DFT results

PdSb (space group I4/m), no spin; r²SCAN; mean atomic volume: 23 Å^3/atom [observed: PdSb (P63/mmc): volume 20.10 Å³/atom (diffraction)]
KPbBi (space group Pnma); r²SCAN+rVV10; mean atomic volume: 39 Å^3/atom
SnPb₃ (space group P6₃/mmc); r²SCAN+rVV10; mean atomic volume: 29 Å^3/atom
TlZnLaBa (space group F4̄3m); r²SCAN; mean atomic volume: 33 Å^3/atom
Ni₃Ti (space group P6₃/mmc); r²SCAN; mean atomic volume: 11 Å^3/atom
GeSi₄Se₆ (space group F4̄3m); r²SCAN; mean atomic volume: 28 Å^3/atom
ScTeSe (space group C2/m); r²SCAN; mean atomic volume: 26 Å^3/atom
GeTa₂O₆ (space group C2/c); r²SCAN; mean atomic volume: 13 Å^3/atom
Rh₄InY₃O₁₂ (space group Pmc2₁); r²SCAN; mean atomic volume: 11 Å^3/atom
GeSiSe₃ (space group C2/m); r²SCAN+rVV10; mean atomic volume: 25 Å^3/atom
Cu2ZnGe5P8 (space group C2); r²SCAN+rVV10; mean atomic volume: 19 Å^3/atom
Rb6PdGe4Cl24 (space group C2/m); r²SCAN; mean atomic volume: 31 Å^3/atom
Ga₂CN (space group P4̄m2); r²SCAN; mean atomic volume: 12 Å^3/atom
TcTe₂ (space group C2/m); vdW-DF3-opt2; mean atomic volume: 25 Å^3/atom
AuPdLaO₄ (space group C2/c); r²SCAN; mean atomic volume: 14 Å^3/atom
HfGeI₆ (space group R3); r²SCAN; mean atomic volume: 41 Å^3/atom